First-principles data

Compound, Symmetry, System, experiment, Theory, Remark, Volume per atom [Å^3/atom]
cubic Nb, "Fm-3m, #225", -, Nb (Im-3m): volume = 17.98 Å³/atom (diffraction), r2SCAN, -, 18.7
rhombohedral Bi2Te3, "R-3m, #166", -, volume = 33.95 Å³/atom (diffraction), GFN1-xTB (tight binding), -, 30.3
B2 MgSc, "Pm-3m, #221", -, -, WC, -, 22.6
trigonal InGaSeTe, "P-3m1, #164", +2% isotropic strain within the (0001) plane, -, PBE+D3(BJ), -, 30.4
hexagonal RhCo3, "P-6m2, #187", -, -, PBE, -, 11.9
orthorhombic NaAgH2O2, "P21212, #18", "ε_[100] = +1%, uniaxial", -, PBEsol, -, 10.7
PtCoO2 delafossite, -, -, -, PBEsol, -, 10.1
Cs2CuAsBr6, P4/mmm, at 6 GPa, -, PET-OMat-S (machine-learned potential), -, 27.3
BaEu3F4Cl4, P4mm, -, -, PBE+U, -, 21.3
cubic TiCo, "Pm-3m, #221", -, -, LDA, doubtful, 12.2
tetragonal Bi2O2Se, "I4/mmm, #139", +1.6% isotropic strain within the (110) plane, unstrained Bi2O2Se (I4/mmm): volume = 18.49 Å³/atom (diffraction), PBEsol, -, 18.7
tetragonal TaMoC2, "P4/mmm, #123", "ε_[110] = -2%, uniaxial", -, PET-MAD-S 1.6 (machine-learned potential), -, 10.6
TiNb2Mo3N6, P3m1, -, -, r2SCAN, -, 10.2
monoclinic In5N2As3, "C2, #5", -0.5% isotropic strain within the (001) plane, -, PBEsol, -, 22.1
tetragonal AgAuSn, "I4/mmm, #139", -, -, PBEsol, -, 19.7
HfVNbN3, Imm2, at 16 GPa, -, PBEsol, -, 9.8
monoclinic HfTi2NiSi4, "Pm, #6", "ε_[001] = -1%, uniaxial", -, PET-OMat-S (machine-learned potential), -, 14.8
cubic MoCo2Al, "Fm-3m, #225", -, -, LDA, -, 11.9
orthorhombic Cd2MnS3, "Imm2, #44", "ε_[010] = +1.5%, uniaxial", -, PBEsol, -, 23.3
orthorhombic Si5C3Ge2, "Imm2, #44", "ε_[001] = +1%, uniaxial", -, GFN1-xTB (tight binding), doubtful: it relaxed to a cell whose proportions differ from the given one's by over 8%, 15.1
hcp Zn, P63/mmc, -, volume = 15.21 Å³/atom (diffraction), PBE, -, 15.0
orthorhombic HfSiO4, "Cmmm, #65", -, HfSiO4 (I41/amd): volume = 10.73 Å³/atom (diffraction), PET-MAD-S 1.6 (machine-learned potential), -, 10.1
orthorhombic SrCa3Zn2P4, "Amm2, #38", -, -, PBEsol, -, 25.9
monoclinic Hf2TaNbC4, "C2/m, #12", +3% isotropic strain within the (001) plane, -, r2SCAN, -, 12.3